At the mBJ level, HfSnO4 (Cm) shows a calculated smallest direct gap of 4.564 eV.
According to PBE, In5N3As2 (I-4m2) has a volume of 20.8 Å³/atom.
Experimentally, Cs2PtCl4 (Cmcm) has a volume of 37.50 Å³/atom (diffraction). According to revPBE, cesium tetrachloroplatinate(II) (P4/mmm) has a volume of 42.6 Å³/atom.
According to PET-OMAD-S (machine-learned potential), SnSiO4 (Pmmm) (at 20 GPa) has a volume of 9.4 Å³/atom.
According to PBEsol, MgCd2ZnS4 (P3m1) has a calculated smallest direct gap of 1.579 eV.
At the PET-OMAD-S (machine-learned potential) level, TiNb5N6 (Cmmm) shows a lowest optical phonon at the zone centre (negative if imaginary) of -252.5 cm⁻¹.
At the SevenNet-l3i5 (machine-learned potential) level, ordered PdGe0.25Si0.75 (Pm) shows a bulk modulus of 146 GPa.
According to HSE06, calcium dibromide (P-3m1) has a calculated smallest direct gap of 5.729 eV.
According to PBE, SnGe7Si2 (R3m) (-2% biaxial strain in the (0001) plane) has a volume of 23.5 Å³/atom.
At the WC level, magnesium manganese(III) oxide (Fddd) shows a hole mass (harmonic mean over directions) of 3.545 m_e and a largest spin moment on one atom of 3.576 μB.
At the PBE level, CdPbTe2 (P3m1) (remark: doubtful) shows a hole mass (harmonic mean over directions) of 0.521 m_e.
According to PBE, Li2HOI (Pnma) (shear strain of +3.6% between the [100] and [010] directions) has a mean distance to the nearest neighbour of 1.711 Å, a shortest distance from H to its first shell of neighbours of 0.981 Å and a longest distance from H to its first shell of neighbours of 0.981 Å.